First-principles data

Task: estimate the r2SCAN+rVV10 result for tetragonal ThPt2Ge2 (#139).
Answer: atomic volume 19.0 Å3/atom

Task: estimate the PBEsol result for 20 µm thick 2H-Si with a doping concentration of 4×10¹⁵ cm⁻³.
Answer: energy above the parent binary compounds 5.8 meV per atom

Q: What does HSE06 give for In(OH)3 (Cc)?
A: The calculated band gap is 4.65 eV.
In experiments on In(OH)3 (cubic, Im-3), the band gap is 4.99 eV (powder, UV-vis diffuse reflectance).

Q: What does r2SCAN+rVV10 give for the (110) surface of ZnPo (F-43m)?
A: The E_surf is 0.36 J/m2.

Q: What does BEEF-vdW give for hexagonal NaScO2 (#194)?
A: The calculated Eg (direct) is 4.46 eV.

Q: What does r2SCAN give for the (110) surface plane of orthorhombic ZrVP (#62)?
A: The E_vac − EF is 3.64 eV.

Task: estimate the DFT code (PBEsol) result for SiO2: α-quartz with 1 O and 1 P added, and 1 Si removed, in charge state +1, structure 67db87.
Answer: ΔE vs. initial structure 2.29 eV

Q: What does B3LYP-D3(BJ) give for SiMe2(tBu)(N(CC(F)(F)F)CC(F)(F)F), 350 °C?
A: The transition state energy ETS on the oxide surface is 0.88 eV and the oxide-surface reaction energy is -0.90 eV.

Task: estimate the r2SCAN result for the (150) surface plane of orthorhombic HfTiZnN (#63).
Answer: E_vac − EF 3.67 eV

Task: estimate the r2SCAN result for interstitial H in PrSmThAl4 (Imm2) (remark: 4f moments left out).
Answer: H binding energy (one added atom) 0.95 eV, ΔV on adding one H atom -0.4 Å3 and H-induced change in net cell magnetic moment (one atom added) -0.98 Bohr magnetons

Task: estimate the r2SCAN result for hexagonal WBe71 (#189).
Answer: theoretical density 2.34 g cm⁻³, cohesion energy 3.82 eV atom⁻¹ and density of states at the Fermi level 0.138 per eV per atom

Task: estimate the r2SCAN result for monoclinic Pt4TlAs4P2 (#15).
Answer: E_form -0.52 eV atom⁻¹

Q: What does r2SCAN give for the (010) surface plane of orthorhombic ThRhGe (#62) (remark: perhaps lowered by a distortion)?
A: The E_surf is 1.24 J/m2.

Task: estimate the HSE06 result for rhombohedral Lu2Te3 (#148).
Answer: calculated Eg (direct) 1.82 eV

Q: What does r2SCAN give for tetragonal TbZrNi2Sb2 (#115)?
A: The theoretical density is 8.44 g cm⁻³, the E_compound − E_competing phases is 31 meV per atom and the density of states at the Fermi level is 0.39 per eV per atom.

Task: estimate the r2SCAN result for monoclinic Pr2Co2Si2I (#15) (remark: 4f moments left out; the magnetic order is undecided).
Answer: max. atomic moment 0.64 Bohr magnetons, magnetic polarization J 0.00 T, magnitude of the spin polarisation of the Fermi-level density of states 0.0 % and energy by which FM order is favored over the best competing order -4 meV per magnetic atom

Task: estimate the r2SCAN result for ScCuSn (P63mc).
Answer: K0 93 GPa

Task: estimate the r2SCAN result for rhombohedral TlTaF6 (#148).
Answer: E_form -3.21 eV atom⁻¹

Task: estimate the r2SCAN result for cubic FeCo2Ni (#225).
Answer: max. atomic moment 2.94 Bohr magnetons, magnetic polarization J 1.87 T, magnitude of the spin polarisation of the Fermi-level density of states 59 % and energy by which FM order is favored over the best competing order 198 meV per magnetic atom

Q: What does VASP (PBE, rigid bands) give for H|Si3|H with 12.5×10¹² holes per cm²?
A: The band gap change due to the Stark effect is -14 meV, the voltage on the gate is -1.18 V and the gate-stack CET is 1.76 nm.

Task: estimate the LDA result for rhombohedral ZrTiN2 (#166) (compare: mixture).
Answer: V_LDA 10.34 Å3/atom and LDA formation energy -2.091 eV atom⁻¹

Q: What does r2SCAN give for the (103) surface plane of MoSi2-type Ti2Pd?
A: The E_vac − EF is 4.18 eV.

Task: estimate the r2SCAN result for the (0001) surface of LiY2CI2 (P-3m1) (another cut).
Answer: E_surf 0.49 J/m2

Task: estimate the r2SCAN result for rhombohedral MgGa2O4 (#160).
Answer: E_form -2.36 eV atom⁻¹